At the HSE06 level, rhombohedral ordered PbSnSe₀.₅Te₁.₅ (R3m) (ε_biax = +0.5% in the (0001) plane) shows a volume per atom of 32.1 Å3/atom.

At the r2SCAN level, orthorhombic AgSbS₃ (Cmcm) shows a volume per atom of 22.3 Å3/atom.

In the lab, unstrained CaSnO3 (R-3) shows a volume of 13.29 Å³/atom (diffraction). At the r2SCAN+D3(BJ)-ATM level, CaSnO3 (R-3) (-2% uniaxial strain along [11-20]) shows a volume per atom of 13.2 Å3/atom.

At the HSE06 level, Na2TeBr4I2 (I4/m) shows a volume per atom of 38.3 Å3/atom.